{"compound": "hexagonal FeGe", "space_group": "P6/mmm", "method": "PBEsol+DMFT", "largest paramagnetic-state d-shell local moment at long times [μB]": 1.217, "largest instantaneous d-electron local moment [μB]": 2.026, "quasiparticle mass enhancement factor m*/mb": 2.985}
{"compound": "BaAu2O4", "space_group": "I41/a", "system": "+2.4% uniaxial strain along [001], other dimensions held", "method": "DFT-r2SCAN", "lowest q = 0 optical phonon frequency ν_opt (minus sign if imaginary) [cm^-1]": 81.86, "mean high-frequency relative permittivity": 5.951, "directionally averaged long-wavelength refractive index": 2.439}
{"compound": "Cu3In", "space_group": "I4/mmm", "method": "DFT-r2SCAN", "N(E) within ~0.2 eV of EF [states/eV per atom]": 0.264, "mean carrier speed at the Fermi energy [10⁵ m/s]": 12.87}
{"compound": "La3In2", "space_group": "Immm, no. 71", "method": "DFT-HSE06", "lowest q = 0 optical phonon frequency ν_opt (minus sign if imaginary) [cm^-1]": 10.19}
{"compound": "LiBGeO4", "space_group": "I-4, no. 82", "system": "cell parameters taken from LiBSiO4", "method": "DFT-HSE06", "theoretical bandgap energy [eV]": 7.11}
{"compound": "epsilon-Ti2N", "space_group": "P4_2/mnm, no. 136", "system": "uniaxial [110] strain of +0.75%", "method": "SCAN", "N(E) within ~0.2 eV of EF [states/eV per atom]": 0.463}
{"compound": "Fe3TiSi2", "space_group": "P-3m1, no. 164", "method": "DFT-r2SCAN", "theoretical density [g/cm3]": 6.895, "mean nearest-neighbour distance [Å]": 2.404, "a-axis lattice constant [Å]": 3.941, "unit-cell edge length c [Å]": 4.863, "Si–neighbour distance averaged over the 8 closest atoms [Å]": 2.413, "Ti–neighbour distance averaged over the 8 closest atoms [Å]": 2.433}
{"compound": "InAl3P2As2", "space_group": "R3m, no. 160", "method": "GFN1-xTB (tight binding)", "mean atomic volume [A^3/atom]": 22.7}
{"compound": "RbKScF5", "space_group": "Pmmm, no. 47", "method": "DFT-PBEsol", "remark": "without LO-TO splitting", "highest phonon wavenumber at q = 0 (without LO–TO splitting) [cm^-1]": 523}
{"compound": "NaGaO2", "space_group": "I-42d", "method": "DFT-PBEsol", "lowest q = 0 optical phonon frequency ν_opt (minus sign if imaginary) [cm^-1]": 142.2, "mean high-frequency relative permittivity": 3.197, "directionally averaged long-wavelength refractive index": 1.788, "signed birefringence (nε − nω)": 0.028}
{"compound": "hexagonal ZnTiO3", "system": "+2.25% axial strain along [0001] at fixed cross-section", "method": "r2SCAN+D3(BJ)-ATM", "lowest q = 0 optical phonon frequency ν_opt (minus sign if imaginary) [cm^-1]": 129.8, "mean high-frequency relative permittivity": 5.282, "directionally averaged long-wavelength refractive index": 2.298, "signed birefringence (nε − nω)": -0.210}
{"compound": "In4PSb3", "space_group": "P-4m2", "method": "rev-vdW-DF2", "theoretical bandgap energy [eV]": 0.00}
{"compound": "costibite (CoSbS)", "method": "DFT-HSE06", "remark": "doubtful", "theoretical minimum direct energy gap [eV]": 1.130, "measured": "CoSbS (Pbca): band gap 0.62 eV (single crystal, 10 K, absorption edge in optical conductivity)"}
{"compound": "Y2AlGaO6", "space_group": "P2_1/c, no. 14", "method": "DFT-PBEsol", "longitudinal acoustic velocity (polycrystalline average) [km/s]": 7.560, "transverse elastic wave velocity in the polycrystal [km/s]": 4.161, "elastic-constant Debye temperature TD [K]": 629.9}
{"compound": "IrRh2Al3", "space_group": "Cmmm, no. 65", "method": "DFT-PBEsol", "formation enthalpy [eV per atom]": -1.04}
{"compound": "KMg4Bi3", "space_group": "P4/mmm, no. 123", "method": "DFT-r2SCAN", "lowest q = 0 optical phonon frequency ν_opt (minus sign if imaginary) [cm^-1]": 41.70, "directionally averaged lattice thermal conductivity κL at 300 K [W/(m K)]": 1.427, "300 K lattice thermal conductivity (LTC) transverse to the c axis [W/(m K)]": 1.932, "lattice thermal conductivity parallel to c (300 K) [W/(m K)]": 0.416, "average lattice thermal conductivity of the isotopically pure crystal at 300 K [W/(m K)]": 1.473}
{"compound": "Na2Li4PSb", "space_group": "Pmm2, no. 25", "method": "DFT-PBEsol", "remark": "doubtful", "ε(0)": 13.9}
{"compound": "Sr2MgAlIn2", "space_group": "Cm, no. 8", "method": "DFT-HSE06", "theoretical bandgap energy [eV]": 0.00}
{"compound": "BaSnF6", "space_group": "R-3m, no. 166", "system": "uniaxial [11-20] strain of -2%", "method": "DFT-r2SCAN", "ε(0)": 8.3}
{"compound": "MgPd2Ag", "space_group": "Fm-3m, no. 225", "method": "PET-OMat-S (machine-learned potential)", "formation enthalpy [eV per atom]": -0.45}
{"compound": "CoRh3O8", "space_group": "R-3m, no. 166", "method": "HSE06+D3(BJ)", "N(E) within ~0.4 eV of EF [states/eV per atom]": 0.180, "near-EF spin polarization [%]": -95.87, "largest single-site spin moment (m_max) [μB]": 0.643}
{"compound": "V3In", "space_group": "Pm-3n, no. 223", "method": "DFT-PBEsol", "mean atomic volume [A^3/atom]": 14.8}
{"compound": "Ni2Li", "space_group": "P-3m1, no. 164", "method": "mBEEF", "N(E) within ~0.4 eV of EF [states/eV per atom]": 0.775, "near-EF spin polarization [%]": -63.48, "largest single-site spin moment (m_max) [μB]": 0.660}
{"compound": "Na4BaAs2", "space_group": "R-3m", "method": "DFT-PBEsol", "lowest q = 0 optical phonon frequency ν_opt (minus sign if imaginary) [cm^-1]": 63.27}
{"compound": "Rh4CuAl5", "space_group": "P4/mmm, no. 123", "method": "DFT-PBEsol", "mean atomic volume [A^3/atom]": 13.1}
{"compound": "Cu3Ge", "space_group": "Pm-3m, no. 221", "method": "r2SCAN+D3(BJ)+SOC", "mean atomic volume [A^3/atom]": 12.1}
{"compound": "Mo3WO12", "space_group": "Cm, no. 8", "system": "under biaxial strain of -2.4% in the (001) plane", "method": "LDA+U", "theoretical minimum direct energy gap [eV]": 0.909}
{"compound": "BeCaSSe", "space_group": "P3m1, no. 156", "method": "MACE-MPA-0 (machine-learned potential)", "formation enthalpy [eV per atom]": -1.06}
{"compound": "Ru5Ga", "space_group": "Cmmm", "method": "DFT-PBEsol", "theoretical bandgap energy [eV]": 0.00}
{"compound": "monoclinic Ba2BiTaO6", "system": "under biaxial strain of +3% in the (100) plane", "method": "DFT-PBEsol", "remark": "without LO-TO splitting", "highest phonon wavenumber at q = 0 (without LO–TO splitting) [cm^-1]": 732}
{"compound": "Hg3S2Se", "space_group": "Pmn21", "method": "PET-OMAD-S (machine-learned potential)", "formation enthalpy [eV per atom]": -0.19}
{"compound": "1T-ZrTe2", "method": "DFT (LDA)", "N(E) within ~0.4 eV of EF [states/eV per atom]": 0.315}